First-principles data

DFT (r2SCAN) run on rhombohedral Y6RuO12 in R-3 finished: lattice constant a = 9.733 angstrom, c-axis length = 9.322 angstrom
DFT (r2SCAN) run on In2Al2P3As in P3m1, Si substituting for Al (next to 1 As and 3 P), 1 in 8 finished: lattice constant a = 4.057 angstrom, c-axis length = 13.25 angstrom, average distance from the dopant site to its 4 nearest neighbors = 2.408 angstrom, ΔV_atom/V_atom = -0.287 %
rVV10 run on monoclinic PtTe2 in C2/m, substitutional Ga on the Pt site, 1 in 12 finished: lattice constant a = 7.015 angstrom, lattice parameter b = 4.049 angstrom, c-axis length = 6.416 angstrom, average distance from the dopant site to its 6 nearest neighbors = 2.879 angstrom, ΔV_atom/V_atom = 0.185 %
hybrid DFT (HSE06) run on trigonal SrRuTeO6 in P312 finished: lattice constant a = 5.219 angstrom, c-axis length = 5.381 angstrom
r²SCAN+rVV10 run on trigonal Ge2As2Te5 in P-3m1, substitutional Cl on the Ge site, 1 in 8 finished: lattice constant a = 4.111 angstrom, c-axis length = 16.75 angstrom, average distance from the dopant site to its 6 nearest neighbors = 3.102 angstrom, ΔV_atom/V_atom = -0.914 %
DFT (r2SCAN) run on InSb2O4Br in P4/mmm finished: lattice constant a = 3.736 angstrom, c-axis length = 9.057 angstrom, mass density = 6.596 g/cc, mean nearest-neighbor separation = 2.324 angstrom, mean separation ⟨d⟩ between bromine and its 20 closest neighbors = 3.580 angstrom
DFT (PBEsol) run on monoclinic CeNbO4 finished: lattice constant a = 7.034 angstrom, lattice parameter b = 11.19 angstrom, c-axis length = 5.111 angstrom, mass density = 6.365 g/cc, mean nearest-neighbor separation = 1.987 angstrom, lattice parameter β (conventional cell) = 129.6 degrees [expt.: a = 7.261, b = 11.403, c = 5.162 Å (single crystal, 100 K, single-crystal X-ray diffraction, on the paper's own axes)]
DFT (r2SCAN) run on double perovskite Sr2AlTaO6 in Fm-3m finished: lattice constant a = 7.787 angstrom [expt.: a = 7.795 Å (polycrystal)]
DFT (r2SCAN) run on In3PAs2 in Pm, Te substituting for P (site 1 of 2), 1 in 4 finished: lattice constant a = 7.517 angstrom, lattice parameter b = 4.334 angstrom, c-axis length = 10.58 angstrom, average distance from the dopant site to its 4 nearest neighbors = 2.889 angstrom, ΔV_atom/V_atom = 4.296 %
DFT (r2SCAN) run on hexagonal Ti3AlC2 in P63/mmc, substitutional P on the C site, 1 in 16 finished: lattice constant a = 3.095 angstrom, c-axis length = 18.66 angstrom, average distance from the dopant site to its 6 nearest neighbors = 2.288 angstrom, ΔV_atom/V_atom = 1.859 %
hybrid DFT (HSE06) run on β1-K2ThF6, substitutional O on the F site (10-fold site), 5.56% O finished: lattice constant a = 6.663 angstrom, c-axis length = 3.832 angstrom, average distance from the dopant site to its 10 nearest neighbors = 2.656 angstrom, ΔV_atom/V_atom = 0.850 %
DFT (r2SCAN) run on Li2CaGe in Fm-3m finished: lattice constant a = 6.590 angstrom
DFT (r2SCAN) run on kesterite Cu2ZnSnSe4 in I-4, Re substituting for Sn, 1 in 5 finished: lattice constant a = 5.672 angstrom, c-axis length = 11.34 angstrom, average distance from the dopant site to its 4 nearest neighbors = 2.394 angstrom, ΔV_atom/V_atom = -1.284 %
r²SCAN+D3(BJ) run on trigonal TiPt3S8 in P-3m1, substitutional Bi on the Pt site (site 1 of 2), 1 in 12 finished: lattice constant a = 3.528 angstrom, c-axis length = 21.68 angstrom, average distance from the dopant site to its 6 nearest neighbors = 2.640 angstrom, ΔV_atom/V_atom = 2.788 %
DFT (r2SCAN) run on orthorhombic ordered Hg0.5Zn0.5S in Pna21 finished: lattice constant a = 6.877 angstrom, lattice parameter b = 8.000 angstrom, c-axis length = 6.548 angstrom
DFT (r2SCAN) run on triclinic IrTe2 in P-1 finished: lattice constant a = 3.986 angstrom, lattice parameter b = 6.815 angstrom, c-axis length = 14.65 angstrom, mass density = 9.860 g/cc, mean nearest-neighbor separation = 2.637 angstrom, shortest interatomic distance d_min = 2.601 angstrom [expt.: a = 3.955, b = 6.654, c = 14.434 Å (low-temperature triclinic stripe phase, 220 K, x-ray diffraction, on the paper's own axes); IrTe2 (P-3m1): density = 10.3 g/cm³ (X-ray density)]